ZrTiZn2Cu2In2 (P-4m2) by AM05 → V/N 16 Å3/atom
PtCu<sub>3</sub> (Pm-3m), under 3 GPa pressure by GGA-PBEsol → V/N 12 Å3/atom
In<sub>2</sub>Al<sub>5</sub>Sb<sub>4</sub>As<sub>3</sub> (R3m) by GAM → V/N 30 Å3/atom
Ca<sub>2</sub>Mg<sub>3</sub>Pd<sub>2</sub> (C2/m) by r²SCAN+rVV10 → V/N 23 Å3/atom
Li<sub>4</sub>Sr<sub>3</sub>Sn<sub>2</sub>N<sub>6</sub> (C2/m) by GGA-PBEsol → V/N 14 Å3/atom
GeAsSe (Pnna), -1.5% biaxial strain in the (001) plane by PET-MAD-S 1.6+D3(BJ) (machine-learned potential) → V/N 25 Å3/atom [measured: unstrained GeAsSe (Pnna): volume = 24.94 Å³/atom (diffraction)]
Ba<sub>3</sub>Sr<sub>4</sub>O<sub>7</sub> (Immm), [001] axis strained uniaxially by -3.6% by optB88-vdW → V/N 19 Å3/atom
Y<sub>2</sub>PtSi (Amm2) by mBEEF → V/N 22 Å3/atom